## CdCs₄Sb₂ (R3̄m, rhombohedral)
r2SCAN+rVV10 results
calculated least direct gap: 1.27 eV
calculated band gap with spin-orbit coupling: 1.01 eV

## Li₂MgSe₄Te (Imma, orthorhombic)
r²SCAN results
electrons per atom (filled shells, Te 5s): 2.0
band centre from the valence band top (filled shells, Te 5s): -11.57 eV
electrons per atom (filled shells, Te 5p): 3.1
electrons per atom (filled shells, Se 4p): 4.9
band centre from the valence band top (filled shells, Se 4p): -2.29 eV

## Ba₅In₂P₆ (Pbam, orthorhombic)
r2SCAN+rVV10 results
electron mass (along c): 0.22 m_e
electron mass (along b): 0.75 m_e
electron mass (along a): 1.2 m_e

## Au₄Sr₃Zn₇ (C2/m, monoclinic)
r²SCAN results
plasma frequency: 4.14 eV
rms Fermi velocity: 5.91 ×10⁵ m/s
resistivity times mean free path: 18.6 ×10⁻¹⁶ Ω m²
lowest plasma frequency: 3.52 eV
highest plasma frequency: 5.13 eV
resistivity times mean free path along best axis: 12.1 ×10⁻¹⁶ Ω m²

## BiSc2OsO8 (Cmmm)
r2SCAN shifted to the HSE06 gap results
onset of direct absorption at 10 per μm: 1.29 eV
efficiency of an ideal solar cell 0.5 μm thick by direct absorption: 30.4 %

## IrNb₂Ti₂ (I4/mmm, tetragonal)
r²SCAN results
interband ε2 (3 eV): 17
interband ε2 (5 eV): 14

## AsBi₂TeY₄ (P2/m, monoclinic)
r2SCAN+rVV10 results
reflectance (450 nm): 38 %
reflectance (550 nm): 35 %
reflectance (633 nm): 35 %
reflectance (650 nm): 35 %

## MoZn₅Zr₆ (Cmmm, orthorhombic)
r²SCAN results
elastic constant (C11): 194 GPa
elastic constant (C12): 59.6 GPa
elastic constant (C13): 101 GPa
elastic constant (C22): 199 GPa
elastic constant (C23): 99.6 GPa
elastic constant (C33): 153 GPa

## Fe₅Ta₆W (Cmmm, orthorhombic)
r²SCAN results
resistivity times mean free path along worst axis: 15.3 ×10⁻¹⁶ Ω m²
spin polarisation of current: 24 %

## AlInY₂Zn (P2₁/m, monoclinic)
r²SCAN results
states at the Fermi level: 0.53 per eV per atom

## O₈Tc₂Yb (P3̄m1, trigonal)
r2SCAN+rVV10 results
volume: 14.8 Å³ per atom

## olivine-type Ca₂GeS₄
r2SCAN+rVV10 results
electron mass (along b): 0.69 m_e
electron mass (along c): 0.94 m_e
electron mass (along a): 5.4 m_e

## Bi₃S₆Sc (R3̄, rhombohedral)
r2SCAN+rVV10 results
electron density of states mass: 0.85 m_e
effective density of conduction states at 300 K: 2e+19 per cm³
distance to the next conduction band: 0.25 eV
hole mass: 1.4 m_e
hole density of states mass: 5.1 m_e
effective density of valence states at 300 K: 2.9e+20 per cm³

## C₁₅H₁₂F₂N₄O (P1̄, triclinic)
r2SCAN+rVV10 results
hole mass (at 14° from the normal to the ab plane): 1.4 m_e
hole mass (at 3° from the normal to the ac plane): 32 m_e

## CrLi₄Pu₃S₈ (R3̄m, rhombohedral)
r²SCAN results
volume: 20.1 Å³ per atom

## Au₄Ga₄Sr (P4₂/nmc, tetragonal)
r²SCAN results
quadrupole coupling size (Ga): 8.93 MHz
highest NQR line (Ga): 4.57 MHz

## EuF₇Pb (P2₁, monoclinic)
r²SCAN results
field gradient Vzz (Pb): -4.63 ×10²¹ V/m²
field gradient's asymmetry (Pb): 0.86

## Bi₄Cl₂I₂O₁₆Te₂ (Cc, monoclinic)
r2SCAN+SOC results
valence spin splitting: 1 meV
conduction spin splitting: 130 meV

## Ni2RhGa (P4/mmm)
r²SCAN results
permittivity at 633 nm (ε1): -2.1
permittivity at 633 nm (ε2): 22

## Fe₃Ga₂Si₃ (P1̄, triclinic)
r2SCAN shifted to the HSE06 gap results
calculated onset above band gap: 0.37 eV
onset of direct absorption at 10 per μm: 0.90 eV
direct absorption at 589 nm: 46 per μm
efficiency of an ideal solar cell 0.5 μm thick by direct absorption: 5.5 %

## Mg2C3 (C2/m)
HSE06 results
calculated least direct gap: 3.10 eV
calculated band gap with spin-orbit coupling: 2.30 eV

## BaCs₄O₁₈P₆ (P31c, trigonal)
r2SCAN shifted to the HSE06 gap results
onset of direct absorption at 1 per μm: 7.91 eV
calculated onset above band gap: 0.92 eV
onset of direct absorption at 10 per μm: 8.69 eV
direct absorption at 589 nm: 0.00 per μm
efficiency of an ideal solar cell 0.5 μm thick by direct absorption: 0.0 %

## C4H16B10 (C2/c)
r2SCAN+rVV10 results
volume: 8.4 Å³ per atom
expt.: volume = 8.89 Å³/atom (173 K, diffraction)

## Pt5CdAs (P4/mmm)
r²SCAN results
interband ε2 (0.5 eV): 37
interband ε2 (0.75 eV): 34
interband ε2 (1 eV): 54
interband ε2 (1.25 eV): 48
interband ε2 (1.5 eV): 37
interband ε2 (2 eV): 32

## Al₅Ca₄Ge₆ (Cmc2₁, orthorhombic)
r²SCAN results
states at the Fermi level: 0.20 per eV per atom

## Mg₆RuTe₂ (P6̄2m, hexagonal)
r²SCAN results
interband ε2 (0.5 eV): 8.1
interband ε2 (0.75 eV): 4.3
interband ε2 (1 eV): 3.1
interband ε2 (1.25 eV): 5.7
interband ε2 (1.5 eV): 10
interband ε2 (2 eV): 16

## monoclinic telluric acid (H₆O₆Te)
r2SCAN+rVV10 shifted to the HSE06 gap results
refractive index at long wavelengths: 1.60
electronic permittivity: 2.58
refractive index at 589 nm: 1.62
birefringence at long wavelengths: 0.034
birefringence at 589 nm: 0.034
Abbe number: 60

## ScWN3 (P21/m)
r2SCAN shifted to the HSE06 gap results
refractive index at 589 nm (at 27° from c): 2.76
refractive index at 589 nm (along b): 2.79
refractive index at 589 nm (at 45° from a): 3.05

## Pd₁₄PtZn (P4/mmm, tetragonal)
r²SCAN results
electrons per atom (filled shells, Pd 4d): 9.3
band centre from the Fermi level (filled shells, Pd 4d): -2.59 eV
electrons per atom (filled shells, Pt 5d): 8.9
band centre from the Fermi level (filled shells, Pt 5d): -3.07 eV
electrons per atom (filled shells, Zn 3d): 10
band centre from the Fermi level (filled shells, Zn 3d): -6.94 eV

## DyN₇Si₄Sr (P6₃mc, hexagonal)
r²SCAN results
distance to the next valence band: 0.33 eV

## Br₄Cl₂K₂Zr (C2/m, monoclinic)
r2SCAN+rVV10 results
volume: 30.3 Å³ per atom

## F₈Na₂Np (I4/mmm, tetragonal)
HSE06 results
calculated least direct gap: 3.22 eV